Computed values

DFT-PBEsol predicts that C15 TaV2 (-4.5% biaxial strain in the (001) plane, other dimensions held) has a mean density of states in a window of roughly ±0.2 eV centred on EF of 1.081 states/eV per atom, an energy relative to the unstrained structure of 95.00 meV per atom and a mean in-plane normal stress in the tension-positive convention of -25.73 GPa. DFT-PBEsol gives C2HfMo (P-3m1) (on the lattice of MoCrC2) a mean density of states in a window of roughly ±0.2 eV centred on EF of 0.622 states/eV per atom and an average electron speed at the Fermi level of 3.489 10⁵ m/s. DFT-PBE predicts that Al2O6PbSr (P4/mmm) (at 6 GPa) has a mean density of states in a window of roughly ±0.2 eV centred on EF of 0.467 states/eV per atom. DFT (r2SCAN) predicts that InGaNSb (R3m) (-1.6% uniaxial strain along [0001]) has a mean density of states in a window of roughly ±0.2 eV centred on EF of 0.170 states/eV per atom. DFT (LDA) gives Al2Ga2N3Sb (Pm) a mean density of states in a window of roughly ±0.2 eV centred on EF of 0.167 states/eV per atom. DFT-PBE gives FeIrMn6N2 (Fm-3m) (-1.2% biaxial strain in the (001) plane) (remark: doubtful) a mean density of states in a window of roughly ±0.2 eV centred on EF of 1.255 states/eV per atom and an energy relative to the unstrained structure of 6.446 meV per atom. DFT (r2SCAN) gives NiAs-type PtBi (P63/mmc) (at 3 GPa) a mean density of states in a window of roughly ±0.2 eV centred on EF of 0.426 states/eV per atom and an average electron speed at the Fermi level of 9.520 10⁵ m/s. DFT (LDA) gives CrNi4 (I4/m) (on the lattice of NbNi4) a mean density of states in a window of roughly ±0.2 eV centred on EF of 1.404 states/eV per atom and a largest local magnetic moment (spin contribution) of 0.000 μ_B. r2SCAN+rVV10 gives IrS4Ta (P2/m) a mean density of states in a window of roughly ±0.2 eV centred on EF of 0.213 states/eV per atom. SCAN predicts that BaCuSb (P63/mmc) (at 1 GPa) has a mean density of states in a window of roughly ±0.2 eV centred on EF of 0.097 states/eV per atom. RPBE predicts that Hf2N5Ti3 (R-3m) (+2% biaxial strain in the (0001) plane) has a mean density of states in a window of roughly ±0.2 eV centred on EF of 0.400 states/eV per atom. DFT-PBE predicts that Cr3Si-type Nb3Sb (remark: doubtful) has a mean density of states in a window of roughly ±0.2 eV centred on EF of 0.485 states/eV per atom. DFT-PBE predicts that PbSi (I-4m2) (on the lattice of SiSn) has a mean density of states in a window of roughly ±0.2 eV centred on EF of 0.410 states/eV per atom and an average electron speed at the Fermi level of 12.88 10⁵ m/s. DFT-PBEsol predicts that LiRu3Si2 (P6/mmm) (on the lattice of YRu3Si2) has a mean density of states in a window of roughly ±0.2 eV centred on EF of 0.974 states/eV per atom, a spin polarisation near the Fermi level of -7.02 % and a largest local magnetic moment (spin contribution) of 0.494 μ_B. DFT (LDA) gives PbVS3 (P63/mmc) a mean density of states in a window of roughly ±0.2 eV centred on EF of 0.697 states/eV per atom, a spin polarisation near the Fermi level of 62.38 % and a largest local magnetic moment (spin contribution) of 0.399 μ_B. DFT-PBE gives GeIr2Ni2Si (P3m1) a mean density of states in a window of roughly ±0.2 eV centred on EF of 0.640 states/eV per atom. MS2 predicts that CoPtSi2 (P21) (+0.75% biaxial strain in the (010) plane) has a mean density of states in a window of roughly ±0.2 eV centred on EF of 0.384 states/eV per atom. DFT-PBE predicts that Ni6SbTe2 (I4mm) (+3.38% shear strain between [001] and [100]) has a mean density of states in a window of roughly ±0.2 eV centred on EF of 0.713 states/eV per atom. DFT (LDA) predicts that a sheet of NbSSe has a mean density of states in a window of roughly ±0.2 eV centred on EF of 0.886 states/eV per atom. DFT (LDA) gives Al3Cu2In (Fmm2) a mean density of states in a window of roughly ±0.2 eV centred on EF of 0.351 states/eV per atom. RPBE predicts that hexagonal GePd2 (P-62m) (+3% biaxial strain in the (0001) plane) has a mean density of states in a window of roughly ±0.2 eV centred on EF of 0.241 states/eV per atom. revTPSS predicts that Pt4Si3Ge (Pm) (+3% biaxial strain in the (001) plane) has a mean density of states in a window of roughly ±0.2 eV centred on EF of 0.257 states/eV per atom. DFT-PBE predicts that Ga2GeSnTi2 (P4mm) (-3.6% biaxial strain in the (001) plane, other dimensions held) has a mean density of states in a window of roughly ±0.2 eV centred on EF of 0.525 states/eV per atom. DFT-PBEsol gives CdHg4Sr2Tl (R-3m) a mean density of states in a window of roughly ±0.2 eV centred on EF of 0.434 states/eV per atom. DFT (LDA) predicts that PbSi4C4Sn (P3m1) has a mean density of states in a window of roughly ±0.2 eV centred on EF of 0.175 states/eV per atom. revPBE gives HfN3TiZr (Imm2) a mean density of states in a window of roughly ±0.2 eV centred on EF of 0.378 states/eV per atom. revPBE predicts that C2Ge2PbSi3 (Cmm2) (-3% uniaxial strain along [001], other dimensions held) has a mean density of states in a window of roughly ±0.2 eV centred on EF of 0.256 states/eV per atom. DFT (r2SCAN) gives PtSi2Ti (Pmn21) (-3% biaxial strain in the (100) plane) a mean density of states in a window of roughly ±0.2 eV centred on EF of 0.439 states/eV per atom. AM05 predicts that B2 MoW (started as CsCl type) has a mean density of states in a window of roughly ±0.2 eV centred on EF of 0.537 states/eV per atom, a G_VRH of 145.3 GPa, an E_Hill of 376.2 GPa, a second-order elastic constant C11 of 530.5 GPa, a second-order elastic constant C12 of 192.4 GPa and a second-order elastic constant C44 of 131.3 GPa. PW91 predicts that Co2Mn (P-3m1) has a mean density of states in a window of roughly ±0.2 eV centred on EF of 1.477 states/eV per atom and an average electron speed at the Fermi level of 2.979 10⁵ m/s. SCAN gives La2NiO4 (I4/mmm) a mean density of states in a window of roughly ±0.2 eV centred on EF of 0.267 states/eV per atom, a spin polarisation near the Fermi level of -67.09 % and a largest local magnetic moment (spin contribution) of 1.031 μ_B. Experimentally, La2NiO4 (P42/ncm) has an ordered moment of 1.7 μB (for Ni, roughly). DFT-PBE predicts that calcite-type vanadium borate (+1% biaxial strain in the (0001) plane, other dimensions held) has a mean density of states in a window of roughly ±0.2 eV centred on EF of 0.449 states/eV per atom, a spin polarisation near the Fermi level of 100 %, a largest local magnetic moment (spin contribution) of 1.613 μ_B, an energy relative to the unstrained structure of 2.839 meV per atom and a mean in-plane normal stress in the tension-positive convention of 5.013 GPa.